## tetragonal Ti2SiAsTe2 (P-4m2)
DFT (LDA) results
K0: 58 GPa

## LiBa2Sr2B3N6 (Fmmm)
DFT-r2SCAN results
reciprocal of the direction-averaged inverse hole effective mass: 0.797 m_0

## hexagonal HfZrSn(10-10) (P-62m), 6.7-Å-thick slab
r²SCAN+SOC results
remark: doubtful: it includes the strain energy of another functional's geometry
surface energy σ: 1.9 J/m²

## orthorhombic Ca3Sn2O7 (Cmc21)
optB88-vdW results
remark: doubtful: it includes the strain energy of another functional's geometry
E_f: -2.6 eV atom⁻¹

## chalcopyrite CuAlSe2, As at the Cu position (AsCu), substitution level 1/10
DFT-HSE06 results
energy of substitution: 2.9 eV

## monoclinic Pb8S5SeTe2 (P2/m)
HLE16 results
theoretical largest gap near EF: 1.378 eV
theoretical electronic gap between occupied and empty levels: 1.378 eV

## layered LiNbO2, Co at the Nb position (CoNb), x_Co = 25%
DFT-PBEsol results
remark: doubtful: the moment doesn't fit the electron count, so bands are partly filled on this k-mesh
theoretical electronic gap between occupied and empty levels: 0.000 eV

## MnP-type RhGe(001), 12.9-Å-thick slab
DFT-PBEsol results
electron work function: 4.6 eV

## BaCu4P2 (C2/m), (110) surface, 3.8 Å film
DFT-PBEsol results
surface energy σ: 1.0 J/m²

## cubic TaC(001), 6.7-Å-thick slab
DFT (LDA) results
electron work function: 3.9 eV
observed: work function = 4.3 eV ((001) face, experiment quoted from Aizawa)

## trigonal TlCdCrCl6(11-20) (P312), 6.5-Å-thick slab
DFT-PBEsol results
surface energy σ: 0.2 J/m²

## rhombohedral Sn3Ge2SiN8 (R3m)
DFT-r2SCAN results
theoretical largest gap near EF: 1.132 eV
theoretical electronic gap between occupied and empty levels: 1.132 eV

## orthorhombic Ca3RhCu(001) (Pmmn), 12.9-Å-thick slab
optB88-vdW results
theoretical E_gap: 0.0 eV

## Cs2OsO2Cl4 (I4/mmm), (100) surface, 3.6 Å film
DFT-HSE06 results
IP: 6.8 eV

## Sr2Bi3 (Immm)
DFT-PBEsol results
average volume per atom: 34 Å³ per atom
observed: Sr2Bi3 (Pnna): volume = 35.03 Å³/atom (diffraction)

## monoclinic Zn5Cd3Hg2Se2Te8 (Pm)
PET-OMat-S (machine-learned potential) results
G_Hill: 17.09 GPa
E_Hill: 44.78 GPa
highest zone-center phonon frequency of the computed cell: 196.3 cm^-1
E_mix (ref. Cd4HgSeTe4 and Zn4HgSeTe4, both R3m): 2.943 meV atom⁻¹
Poisson's ratio (Hill): 0.310
speed of sound (longitudinal, polycrystalline): 3.248 km s⁻¹

## tetragonal Sr3CaFe4O12 (P4/mmm), Cu at the Fe position (CuFe), substitution level 1/8
r²SCAN+rVV10 results
remark: doubtful
DOS within ~0.4 eV of EF: 0.131 states/eV per atom
spin polarization ratio near the Fermi energy: 23.75 %
total spin magnetic moment of the cell: 24.92 Bohr magnetons
largest atomic spin magnetic moment: 3.155 Bohr magnetons

## cubic K2MnCl6 (Fm-3m), Se at the Cl position (SeCl), substitution level 1/24
DFT-PBEsol results
energy of substitution: 2.4 eV

## monoclinic Bi3SbSe3Te3 (Cm), Sn at the Bi position (SnBi) (site 1 of 3), substitution level 1/12
r²SCAN+D3(BJ) results
unit cell dimension a: 7.314 Å
lattice parameter b: 4.230 Å
unit-cell edge length c: 20.22 Å
average bond length at the dopant site (6 nearest neighbors): 3.028 Å
relative variation of the volume per atom: -1.046 %

## orthorhombic MgOsO4(010) (Cmmm), 9.7-Å-thick slab
DFT-r2SCAN results
surface energy σ: 0.9 J/m²

## cubic TaMnCo2 (Fm-3m)
MACE-MPA-0 (machine-learned potential) results
average volume per atom: 13 Å³ per atom

## hexagonal Hf2PdAl3 (P63/mmc), neutral Hf vacancy (VHf), 36-atom supercell
DFT-r2SCAN results
DOS within ~0.4 eV of EF: 0.694 states/eV per atom

## MgTiO3 (P-1), neutral Ti vacancy, 30-atom cell, from the pure elements
DFT-r2SCAN results
E_f: 15.8 eV

## monoclinic CdHg2S3 (Cm), neutral Hg vacancy (VHg), 30-atom cell, chemical potentials of the pure elements
DFT (LDA) results
remark: doubtful: it includes the strain energy of another functional's geometry
E_f: 2.8 eV